DFT results

Q: What does PBE give for La<sub>2</sub>YLuO<sub>6</sub> [Pm] (-3% [001] uniaxial strain)?
A: The volume is 15.2 Å³/atom.

Task: estimate the r2SCAN result for ordered Ta<sub>0.5</sub>Nb<sub>0.5</sub>Si [R-3m] (fixed TaMoSi<sub>2</sub> cell).
Answer: density of states within about 0.2 eV of the Fermi level 0.557 states/eV per atom and mean Fermi velocity 5.451 10⁵ m/s

Q: What does PBE give for ordered In<sub>0.5</sub>Ga<sub>0.5</sub>AlO<sub>3</sub> [Cm] (+1% (001) biaxial strain, out-of-plane dimension fixed)?
A: The mean distance to the nearest neighbour is 1.879 Å, the shortest distance from Ga to its first shell of neighbours is 1.939 Å and the longest distance from Ga to its first shell of neighbours is 2.147 Å.

Q: What does SevenNet-l3i5 (machine-learned potential) give for TaMoCN [P3m1] (+2.4% shear strain between [0001] and [1-100])?
A: The energy relative to the unstrained cell is -1.746 meV/atom and the shear stress is -1.812 GPa.

Task: estimate the SCAN result for YTe [P-6m2] (+2.25% (0001) biaxial strain).
Answer: volume 30.4 Å³/atom
When unstrained YTe (Fm-3m) is measured, the volume is 28.30 Å³/atom (diffraction).

Task: estimate the PBE+U result for SrFe<sub>2</sub>B<sub>2</sub>O<sub>6</sub> [I4/mcm].
Answer: formation energy -2.48 eV/atom

Q: What does rSCAN give for a freestanding sheet of SnO?
A: The electron affinity is 2.47 eV.

Task: estimate the PBEsol result for HfNbAlC [P-3m1] (-1.5% [0001] uniaxial strain).
Answer: density of states within about 0.2 eV of the Fermi level 0.305 states/eV per atom, energy relative to the unstrained cell 2.808 meV/atom and uniaxial stress, positive in tension -3.699 GPa

Q: What does LAK give for TaGe [F-43m]?
A: The density of states within about 0.2 eV of the Fermi level is 0.681 states/eV per atom and the mean Fermi velocity is 4.307 10⁵ m/s.

Q: What does PBEsol give for CaCu5-type LaNi5 [P6/mmm] (+3% biaxial strain in the (11-20) plane)?
A: The lattice constant a is 4.993 Å, the lattice constant c is 4.036 Å, the density is 8.491 g/cm³, the mean distance to the nearest neighbour is 2.498 Å, the shortest distance from Ni to its first shell of neighbours is 2.390 Å and the longest distance from Ni to its first shell of neighbours is 2.512 Å.
Experimentally, unstrained LaNi5 (CaCu5 type, P6/mmm) has a density of 8.3 g/cm³ (X-ray density from lattice constants). Experimentally, unstrained LaNi5 (P6/mmm) has a = 5.01 Å (after hydrogenation-dehydrogenation cycling).

Task: estimate the HSE06@PBE result for MgTe<sub>3</sub> [P-42<sub>1</sub>m] (-3% (001) biaxial strain, out-of-plane dimension fixed).
Answer: calculated band gap 0.71 eV

Task: estimate the WC result for Hf<sub>3</sub>Ta<sub>5</sub>Si<sub>8</sub> [Pm].
Answer: density of states within about 0.4 eV of the Fermi level 0.462 states/eV per atom